crystal, symmetry, experiment, theory, atomic volume [Å3/atom]
ZnTiO3 (zinc metatitanate), Imma, -, r2SCAN, 11.1
Ti6O11, C2/m, volume 11.48 Å³/atom (diffraction), r2SCAN, 11.1
RhVO4 (rhodium orthovanadate), P21, -, r2SCANh, 10.1
Y2Hf5O13, P1, -, r2SCAN, 11.9
FeCo2B, Pnma, -, r2SCAN, 9.5
AgCuZnSiS4, I-4, -, HSEsol, 18.9
Al4SnSb2Te, I-4, -, r2SCAN+rVV10, 29.6
CaPd2O5, Pbam, -, r2SCAN, 11.4
CoAl3O6, Ia-3, -, r2SCAN, 8.8
WPd3, P63/mmc, -, r2SCAN, 14.9
monoclinic GeO2, P21/c, GeO2 (P42/mnm): volume 9.23 Å³/atom (diffraction), HSE06, 9.1
alpha-germanium(II) sulfide, -, volume 20.54 Å³/atom (diffraction), r2SCAN+D4, 21.8
Al2S3, R-3c, -, HSE06+D3, 16.5
Ca3MoO6, Ia-3, -, r2SCAN+U, 13.7
Li2Co12Ni7, P2/m, -, r2SCAN, 10.7
SnV16S24, P-31m, -, r2SCAN, 16.8
MnV2O3, C2/m, -, r2SCAN, 10.1
ScTaW2C4, Pmmn, -, r2SCAN, 10.9
LiHf4Ta14Re16Bi4, Amm2, -, r2SCAN, 18.4
AlSi23C23N, Cm, -, r2SCAN, 10.3
AgInSi2O6, C2/c, -, r2SCAN, 11.9
BiPtSe, P213, -, PBEsol, 22.3
K4Ta2Se9, P1, -, r2SCAN, 33.0
LiCoH3, Pm-3m, -, r2SCAN, 6.7